Simulation summary

L12 Rh<sub>3</sub>Ta [Pm-3m, No. 221] | PBEsol | volume 14.2 Å³ per atom [measured: volume 14.38 Å³/atom (diffraction)]
tetragonal Cd<sub>3</sub>SeTe<sub>2</sub> [I-4m2, No. 119] | Stillinger-Weber (force field) | volume 31.8 Å³ per atom
Mg2Pd [I4/mcm] | SevenNet-l3i5 (machine-learned potential) | volume 19.2 Å³ per atom
tetragonal IrRuW<sub>2</sub> [I4/mmm, No. 139] | LDA | volume 14.4 Å³ per atom
tetragonal Al<sub>4</sub>NPAs<sub>2</sub> [P-42m, No. 111], +2% biaxial strain in the (001) plane | r2SCAN | volume 18.8 Å³ per atom
monoclinic BiS<sub>2</sub> [C2/c, No. 15] | PBEsol | volume 24.4 Å³ per atom
cubic Fe<sub>5</sub>Hf [F-43m, No. 216], at 7.5 GPa | PBEsol | volume 12.0 Å³ per atom
cubic CdNiRhSc [F-43m, No. 216] | HISS | volume 15.6 Å³ per atom
trigonal B<sub>6</sub>P<sub>2</sub>AsSb<sub>3</sub> [P3m1, No. 156], -2.4% biaxial strain in the (10-10) plane | PET-MAD-S 1.6 (machine-learned potential) | volume 14.6 Å³ per atom
tetragonal Zn<sub>2</sub>AgY<sub>3</sub> [P4/mmm, No. 123] | r2SCAN+SOC | volume 23.0 Å³ per atom
rock salt InTe, -2% uniaxial strain along [111] | r2SCAN | volume 30.0 Å³ per atom [measured: unstrained InTe (Fm-3m): volume 29.22 Å³/atom (diffraction)]
orthorhombic CaGe [Cmcm, No. 63], +3% biaxial strain in the (001) plane | PBEsol | volume 25.1 Å³ per atom
monoclinic In<sub>2</sub>AuAgZr<sub>8</sub> [C2/m, No. 12], +2% biaxial strain in the (001) plane | r2SCAN | volume 22.0 Å³ per atom
tetragonal CdBaSr<sub>2</sub> [P4mm, No. 99] | HSE06 | volume 47.8 Å³ per atom
tetragonal Al<sub>4</sub>Ni<sub>5</sub>Si [P4/mmm, No. 123] | HSE06 | volume 11.6 Å³ per atom
rhombohedral AlGa<sub>5</sub>P<sub>2</sub>As<sub>4</sub> [R3, No. 146] | PBEsol | volume 21.8 Å³ per atom
HgCdSe2 [R3m] | rev-vdW-DF2 | volume 30.2 Å³ per atom
Ba2Zn2SiSn [P-6m2] | mBEEF | volume 29.9 Å³ per atom
L10 PtCo [P4/mmm, No. 123], +1% uniaxial strain along [001] | MEAM (force field) | volume 13.6 Å³ per atom [measured: unstrained PtCo (P4/mmm): volume 13.34 Å³/atom (diffraction)]
cubic V<sub>2</sub>W [Fd-3m, No. 227] | PET-OMAD-S (machine-learned potential) | volume 13.7 Å³ per atom
tetragonal InZnY<sub>10</sub> [I4/mmm, No. 139] | SevenNet-0 (machine-learned potential) | volume 30.3 Å³ per atom
MgLaPd2Al [I-4m2] | r2SCAN | volume 20.6 Å³ per atom
monoclinic SnHfSSe<sub>3</sub> [Cm, No. 8] | rVV10 (remark: doubtful: it relaxed to a cell whose proportions differ from the given one's by over 8%) | volume 25.8 Å³ per atom
monoclinic Ge<sub>2</sub>SnS<sub>4</sub> [C2/m, No. 12] | PBEsol | volume 21.8 Å³ per atom
TaPt2SSe5 [P3m1], at 2 GPa | rVV10 | volume 21.2 Å³ per atom
Ta2W3 [R-3m] | OFR2 | volume 16.4 Å³ per atom
tetragonal Ge<sub>3</sub>C [P-4m2, No. 115] | GFN1-xTB (tight binding) | volume 18.3 Å³ per atom
trigonal Cu<sub>2</sub>Cd<sub>2</sub>Ca<sub>3</sub>As<sub>4</sub> [P-3m1, No. 164], -1.5% biaxial strain in the (11-20) plane | HISS | volume 21.4 Å³ per atom
Ca2Bi2AlBO8 [Cm, #8] | r2SCAN | volume 14.1 Å³ per atom
orthorhombic Zn<sub>4</sub>SnSe<sub>5</sub> [Imm2, No. 44] | PET-OMat-S (machine-learned potential) | volume 26.1 Å³ per atom
tetragonal AlIn<sub>2</sub>Zr [I-4m2, No. 119] | HSE06 | volume 20.8 Å³ per atom
tetragonal Be<sub>4</sub>CsAs<sub>3</sub> [P4/mmm, No. 123] | PBEsol | volume 18.3 Å³ per atom